First-principles data

r²SCAN+D4, harmonic run on monoclinic AsSeS in P21/c finished: lowest zone-centre optical mode frequency calculated with r2SCAN (negative if imaginary) = 19 cm^-1, maximum Γ-point phonon frequency ω_max (r²SCAN, no non-analytic term correction) = 374 cm^-1, min. cell-doubling phonon freq. (r2SCAN, imaginary as negative) = 13 cm^-1, largest imaginary phonon frequency (r2SCAN, given as negative, 0 if none) = 0 cm^-1, maximum phonon wavenumber at the r2SCAN level = 384 cm^-1, r2SCAN phonon frequency averaged over all modes = 173 cm^-1
r²SCAN, harmonic run on rhombohedral strontium scandium oxide Sr3Sc4O9 in R3 finished: lowest zone-centre optical mode frequency calculated with r2SCAN (negative if imaginary) = 41 cm^-1, maximum Γ-point phonon frequency ω_max (r²SCAN, no non-analytic term correction) = 732 cm^-1, min. cell-doubling phonon freq. (r2SCAN, imaginary as negative) = -16 cm^-1, largest imaginary phonon frequency (r2SCAN, given as negative, 0 if none) = -16 cm^-1, maximum phonon wavenumber at the r2SCAN level = 732 cm^-1
r²SCAN, harmonic run on tetragonal intermetallic Mn2Rh in I4/mmm finished: lowest zone-centre optical mode frequency calculated with r2SCAN (negative if imaginary) = 193 cm^-1, maximum Γ-point phonon frequency ω_max (r²SCAN, no non-analytic term correction) = 263 cm^-1, min. cell-doubling phonon freq. (r2SCAN, imaginary as negative) = 105 cm^-1, largest imaginary phonon frequency (r2SCAN, given as negative, 0 if none) = 0 cm^-1, maximum phonon wavenumber at the r2SCAN level = 263 cm^-1, r2SCAN phonon frequency averaged over all modes = 182 cm^-1
r²SCAN+rVV10, harmonic run on tetragonal CuAu2SbTe4 in I-42m, element: Te finished: lowest zone-centre optical mode frequency calculated with r2SCAN (negative if imaginary) = 29 cm^-1, maximum Γ-point phonon frequency ω_max (r²SCAN, no non-analytic term correction) = 175 cm^-1, min. cell-doubling phonon freq. (r2SCAN, imaginary as negative) = 17 cm^-1, largest imaginary phonon frequency (r2SCAN, given as negative, 0 if none) = 0 cm^-1, maximum phonon wavenumber at the r2SCAN level = 180 cm^-1, r2SCAN phonon frequency averaged over all modes = 100 cm^-1
r²SCAN, harmonic run on hexagonal tantalum aluminum boride Ta3AlB8 in P6/mmm finished: lowest zone-centre optical mode frequency calculated with r2SCAN (negative if imaginary) = 80 cm^-1, maximum Γ-point phonon frequency ω_max (r²SCAN, no non-analytic term correction) = 888 cm^-1, min. cell-doubling phonon freq. (r2SCAN, imaginary as negative) = 30 cm^-1, largest imaginary phonon frequency (r2SCAN, given as negative, 0 if none) = 0 cm^-1, maximum phonon wavenumber at the r2SCAN level = 890 cm^-1, r2SCAN phonon frequency averaged over all modes = 482 cm^-1
r²SCAN, harmonic run on Ho3RuC4 in Immm finished: lowest zone-centre optical mode frequency calculated with r2SCAN (negative if imaginary) = 113 cm^-1, maximum Γ-point phonon frequency ω_max (r²SCAN, no non-analytic term correction) = 1064 cm^-1, min. cell-doubling phonon freq. (r2SCAN, imaginary as negative) = -38 cm^-1, largest imaginary phonon frequency (r2SCAN, given as negative, 0 if none) = -38 cm^-1, maximum phonon wavenumber at the r2SCAN level = 1064 cm^-1
r²SCAN, harmonic run on monoclinic Ag2CdSnSe2S2 in C2 finished: lowest zone-centre optical mode frequency calculated with r2SCAN (negative if imaginary) = 30 cm^-1, maximum Γ-point phonon frequency ω_max (r²SCAN, no non-analytic term correction) = 325 cm^-1, min. cell-doubling phonon freq. (r2SCAN, imaginary as negative) = 20 cm^-1, largest imaginary phonon frequency (r2SCAN, given as negative, 0 if none) = 0 cm^-1, maximum phonon wavenumber at the r2SCAN level = 342 cm^-1, r2SCAN phonon frequency averaged over all modes = 142 cm^-1
r²SCAN, harmonic run on Ti3O(PO4)3 in P21/m finished: lowest zone-centre optical mode frequency calculated with r2SCAN (negative if imaginary) = 40 cm^-1, maximum Γ-point phonon frequency ω_max (r²SCAN, no non-analytic term correction) = 1168 cm^-1, min. cell-doubling phonon freq. (r2SCAN, imaginary as negative) = 11 cm^-1, largest imaginary phonon frequency (r2SCAN, given as negative, 0 if none) = 0 cm^-1, maximum phonon wavenumber at the r2SCAN level = 1198 cm^-1, r2SCAN phonon frequency averaged over all modes = 490 cm^-1
r²SCAN+rVV10, harmonic run on orthorhombic Y3SiTe2 in Immm finished: lowest zone-centre optical mode frequency calculated with r2SCAN (negative if imaginary) = 70 cm^-1, maximum Γ-point phonon frequency ω_max (r²SCAN, no non-analytic term correction) = 305 cm^-1, min. cell-doubling phonon freq. (r2SCAN, imaginary as negative) = 50 cm^-1, largest imaginary phonon frequency (r2SCAN, given as negative, 0 if none) = 0 cm^-1, maximum phonon wavenumber at the r2SCAN level = 322 cm^-1, r2SCAN phonon frequency averaged over all modes = 148 cm^-1
r²SCAN, harmonic run on greenockite (CdS) finished: lowest zone-centre optical mode frequency calculated with r2SCAN (negative if imaginary) = 42 cm^-1, maximum Γ-point phonon frequency ω_max (r²SCAN, no non-analytic term correction) = 295 cm^-1, min. cell-doubling phonon freq. (r2SCAN, imaginary as negative) = 35 cm^-1, largest imaginary phonon frequency (r2SCAN, given as negative, 0 if none) = 0 cm^-1, maximum phonon wavenumber at the r2SCAN level = 295 cm^-1, r2SCAN phonon frequency averaged over all modes = 172 cm^-1; vs measured: CdS (F-43m): highest zone-centre phonon 246 cm⁻¹ (film, 4.1 nm, 100 K, in situ resonant Raman)
r²SCAN+rVV10, harmonic run on monoclinic Y4Te3Se2S2 in C2/m finished: lowest zone-centre optical mode frequency calculated with r2SCAN (negative if imaginary) = 8 cm^-1, maximum Γ-point phonon frequency ω_max (r²SCAN, no non-analytic term correction) = 310 cm^-1, min. cell-doubling phonon freq. (r2SCAN, imaginary as negative) = -8 cm^-1, largest imaginary phonon frequency (r2SCAN, given as negative, 0 if none) = -8 cm^-1, maximum phonon wavenumber at the r2SCAN level = 316 cm^-1
r²SCAN, harmonic run on orthorhombic barium chromium oxide Ba3CrO6 in Cmc21 finished: lowest zone-centre optical mode frequency calculated with r2SCAN (negative if imaginary) = 35 cm^-1, maximum Γ-point phonon frequency ω_max (r²SCAN, no non-analytic term correction) = 916 cm^-1, min. cell-doubling phonon freq. (r2SCAN, imaginary as negative) = 27 cm^-1, largest imaginary phonon frequency (r2SCAN, given as negative, 0 if none) = 0 cm^-1, maximum phonon wavenumber at the r2SCAN level = 932 cm^-1, r2SCAN phonon frequency averaged over all modes = 298 cm^-1
r²SCAN, harmonic run on Lu3Co2Ge7 in Cmmm finished: lowest zone-centre optical mode frequency calculated with r2SCAN (negative if imaginary) = 32 cm^-1, maximum Γ-point phonon frequency ω_max (r²SCAN, no non-analytic term correction) = 316 cm^-1, min. cell-doubling phonon freq. (r2SCAN, imaginary as negative) = -40 cm^-1, largest imaginary phonon frequency (r2SCAN, given as negative, 0 if none) = -40 cm^-1, maximum phonon wavenumber at the r2SCAN level = 331 cm^-1
r²SCAN, harmonic run on tetragonal zirconium molybdenum phosphide ZrMoP in P4/nmm finished: lowest zone-centre optical mode frequency calculated with r2SCAN (negative if imaginary) = 66 cm^-1, maximum Γ-point phonon frequency ω_max (r²SCAN, no non-analytic term correction) = 391 cm^-1, min. cell-doubling phonon freq. (r2SCAN, imaginary as negative) = -28 cm^-1, largest imaginary phonon frequency (r2SCAN, given as negative, 0 if none) = -28 cm^-1, maximum phonon wavenumber at the r2SCAN level = 406 cm^-1
r²SCAN, harmonic run on L10 PdCd finished: lowest zone-centre optical mode frequency calculated with r2SCAN (negative if imaginary) = 142 cm^-1, maximum Γ-point phonon frequency ω_max (r²SCAN, no non-analytic term correction) = 176 cm^-1, min. cell-doubling phonon freq. (r2SCAN, imaginary as negative) = 46 cm^-1, largest imaginary phonon frequency (r2SCAN, given as negative, 0 if none) = 0 cm^-1, maximum phonon wavenumber at the r2SCAN level = 186 cm^-1, r2SCAN phonon frequency averaged over all modes = 119 cm^-1
r²SCAN, harmonic run on TiP-type HfAs in P63/mmc finished: lowest zone-centre optical mode frequency calculated with r2SCAN (negative if imaginary) = 76 cm^-1, maximum Γ-point phonon frequency ω_max (r²SCAN, no non-analytic term correction) = 246 cm^-1, min. cell-doubling phonon freq. (r2SCAN, imaginary as negative) = 43 cm^-1, largest imaginary phonon frequency (r2SCAN, given as negative, 0 if none) = 0 cm^-1, maximum phonon wavenumber at the r2SCAN level = 256 cm^-1, r2SCAN phonon frequency averaged over all modes = 157 cm^-1